Computed values

DFT-r2SCAN predicts that cubic Nb (niobium) (Im-3m, cubic) has a theoretical band-gap energy of 0.00 eV. In the lab, it shows a band gap of 0 eV (a metal, no gap).

DFT-PBE gives rhombohedral sodium niobate (R3c, rhombohedral) a theoretical band-gap energy of 2.84 eV. In the lab, NaNbO3 (perovskite, Pbcm) shows a band gap of 3.3 eV.

DFT-HSE06 predicts that monoclinic SnGe3Te4 (Cm, monoclinic) has a theoretical band-gap energy of 0.52 eV.

DFT-r2SCAN predicts that a free-standing 2D crystal of PtSSe (bilayer, 180° twist, Se on top of Se) has a theoretical band-gap energy of 0.84 eV.

HSEsol gives tetragonal Sn2GeSi (P-4m2, tetragonal) (remark: doubtful: the step to a band edge, which was taken from another method's bands, may not hold here) a theoretical band-gap energy of 0.53 eV.

DFT-HSE06 predicts that a sheet of WSSe (two layers, turned 180°, S over Se) has a theoretical band-gap energy of 1.70 eV.

RPBE predicts that trigonal titanium aluminum gallium carbide (Ti4AlGaC2) (P-3m1, trigonal) (SL with (m, n) = (2, 2)) has a theoretical band-gap energy of 0.00 eV.

HSE06@PBE gives a free-standing 2D crystal of MoSe2 (molybdenum diselenide) (bilayer, parallel stacking, Se over Se) a theoretical band-gap energy of 1.80 eV.

SCAN predicts that cubic ZrAlFe4 intermetallic (F-43m, cubic) (SL with (m, n) = (1, 1)) has a theoretical band-gap energy of 0.00 eV.

DFT-PBE gives a free-standing 2D crystal of WSTe (bilayer, parallel stacking, S over W) (remark: doubtful: the gap is so narrow that the bands may be crossed or inverted) a theoretical band-gap energy of 0.13 eV.

PBE0@PBE gives a free-standing 2D crystal of Si3H (bilayer, parallel stacking, H above a hollow site) a theoretical band-gap energy of 2.16 eV.

MS2 gives Co2Ni2Si3Ge (P1) (2 + 2 superlattice) a theoretical band-gap energy of 0.00 eV.

PBE+D3(BJ) predicts that a free-standing 2D crystal of ZrS2 (zirconium disulfide) (bilayer, 180° twist, S on top of S) has a theoretical band-gap energy of 0.94 eV.

DFT-HSE06 gives orthorhombic scandium tantalum niobium oxide (Sc2TaNbO8) (Cmmm, orthorhombic) (SL with (m, n) = (1, 1)) a theoretical band-gap energy of 3.71 eV.

HSE03 predicts that trigonal cadmium mercury sulfide (CdHgS2) (P3m1, trigonal) has a theoretical band-gap energy of 1.03 eV.

DFT-HSE06 gives a sheet of BP (two layers, parallel, B over B) a theoretical band-gap energy of 0.77 eV.

DFT-HSE06 gives a free-standing 2D crystal of ScSbTe3 (bilayer, 180° twist, Te above subsurface Te) (remark: doubtful: the step to a band edge, which was taken from another method's bands, may not hold here) a theoretical band-gap energy of 0.28 eV.

DFT-PBE gives ferroelectric lithium tantalate (R3c, rhombohedral) a theoretical band-gap energy of 3.77 eV. Measurements on LiTaO3 (R3c) find a band gap of 4.7 eV.

DFT-PBE predicts that Li2VS2 (Fmm2) has a theoretical band-gap energy of 0.00 eV.

DFT-PBE gives CaSb2 (Cmcm) a theoretical band-gap energy of 0.00 eV. In experiments on CaSb2 (P21/m), the band gap is 0 eV (a metal, no gap).

HSE03 gives trigonal TlYAuAgO4 (P3m1, trigonal) (SL with (m, n) = (1, 1)) a theoretical band-gap energy of 0.00 eV.

r2SCAN+D4 gives monoclinic ZnInSiN3 (Cc, monoclinic) a theoretical band-gap energy of 1.98 eV.

LAK gives tetragonal zirconium titanium nitride (ZrTiN2) (P4/mmm, tetragonal) (SL with (m, n) = (1, 1)) a theoretical band-gap energy of 0.00 eV.

DFT (LDA) predicts that tetragonal MnFeNi intermetallic (I4mm, tetragonal) (remark: doubtful) has a theoretical band-gap energy of 0.00 eV.

PBEsol0 gives trigonal cadmium mercury oxide (CdHgO2) (P3m1, trigonal) a theoretical band-gap energy of 0.60 eV.

HSEsol gives a free-standing 2D crystal of FeI2 (iron(II) iodide) a theoretical band-gap energy of 0.00 eV.

PBE+D3(BJ) predicts that monoclinic cadmium aluminum gallium sulfide (CdAlGaS4) (P2, monoclinic) (SL with (m, n) = (2, 2)) has a theoretical band-gap energy of 2.39 eV.

rVV10 gives orthorhombic La2Y2SbBi3 (Pmm2, orthorhombic) (SL with (m, n) = (2, 2)) a theoretical band-gap energy of 0.00 eV.

DFT-PBE gives monoclinic tungsten vanadium chromium nitride (W2VCrN4) (P2/m, monoclinic) (SL with (m, n) = (1, 1)) a theoretical band-gap energy of 0.00 eV.

HSE06@PBE gives Mo2W2SeTe7 (Pm) (1 + 1 superlattice) a theoretical band-gap energy of 1.14 eV.

DFT-PBE predicts that tetragonal NiAuZn2 intermetallic (P4/mmm, tetragonal) has a theoretical band-gap energy of 0.00 eV.

DFT-PBEsol gives trigonal aluminum gallium phosphide (AlGa2P3) (P3m1, trigonal) a theoretical band-gap energy of 1.45 eV.